DFT results

1. Mg3PN (space group Pnma, #62): r²SCAN volume 14.4 Å³ per atom
2. V5W16MoSnSb (space group I4mm, #107): r²SCAN volume 16.0 Å³ per atom
3. Mg3Ga3N5 (space group P2/m, #10): HSE volume 11.8 Å³ per atom
4. gersdorffite (NiAsS) (space group P213, #198): r²SCAN volume 15.4 Å³ per atom [expt.: volume = 15.28 Å³/atom (diffraction)]
5. Cd5Be2O7 (space group Cc, #9): r²SCAN volume 12.7 Å³ per atom
6. Ag7Mn6PoF42 (space group P-1, #2): r2SCAN+U volume 13.3 Å³ per atom
7. TiNb15Co16Ge12Si4 (space group I-43m, #217): r²SCAN volume 15.0 Å³ per atom
8. GeSi4Cl2 (space group P-3m1, #164): r2SCAN+D4 volume 23.3 Å³ per atom
9. Al4V2O9 (space group P-3c1, #165): r2SCAN+U volume 9.1 Å³ per atom
10. MnAl2B (space group Cmcm, #63): r²SCAN volume 11.7 Å³ per atom
11. Nb4C3 (space group Pm-3m, #221): r²SCAN volume 12.6 Å³ per atom
12. Ti4Ir7Ge6 (space group Im-3m): r²SCAN volume 15.2 Å³ per atom
13. GdO (space group P3m1, #156): r2SCAN+rVV10 volume 17.5 Å³ per atom
14. Rb4Bi2Si2O7(CO3)2 (space group R-3, #148): r2SCAN+rVV10 volume 15.8 Å³ per atom
15. BaTcO3 (space group Pm-3m, #221): r²SCAN volume 13.2 Å³ per atom
16. Pd4B (space group Fdd2, #43): r²SCAN volume 13.7 Å³ per atom